Calculated properties

When a (11-20)-oriented hexagonal lithium peroxide surface (P63/mmc) (slab thickness = 4.7 Å) is calculated with HSE06@PBE, the computed E_g (direct) is 4.135 eV. When bulk LiO (P63/mmc) is measured, the optical gap is 3.0 eV (powder, 295 K, UV/Vis diffuse reflectance).
When a (10-10)-oriented HfZr2CN2 surface (P-3m1) (slab thickness = 8.4 Å) is calculated with GGA-PBEsol, the γ_surf is 2.95 J/m^2.
When Lu replacing Y (LuY) in LaYAl2O6 (R32) (on 1 of 4 sublattice sites) is calculated with GGA-PBE, the lattice constant a is 5.356 angstrom, the c-axis length is 12.99 angstrom, the average nearest-neighbor distance at the 3-coordinate dopant site is 2.238 angstrom and the volumetric strain based on volume per atom is -0.311 %.
We ran r²SCAN on the neutral C vacancy (VC) (site 2 of 4) in NbSi3C4 (R3m) (32-atom cell, chemical potentials of the pure elements) and found that its E_form is 1.01 eV.
We ran GGA-PBE on a (0 1 0)-oriented AlBN2 surface (Cm) (slab thickness = 5.3 Å) and found that its mean nearest-neighbour distance is 1.533 angstrom, its film thickness (nucleus to nucleus) is 5.744 angstrom and its min. internuclear distance is 1.343 angstrom.
When the neutral Si vacancy (VSi) in silicon carbide (SiC) (I-4m2) (32-atom supercell at +1% (001) epitaxial strain) is calculated with GGA-PBE, the total spin magnetic moment of the cell is 2 μ_B and the maximum site-projected spin moment is 0.239 μ_B.
We ran r²SCAN+rVV10 on Hf3Se5Te (R3) (remark: doubtful: it includes the strain energy of another functional's geometry) and found that its E_f is -1.45 eV atom⁻¹.
When ordered Sc0.75Al0.25N (R-3m) is calculated with GGA-PBEsol, the volume per atom is 10.4 Å^3/atom.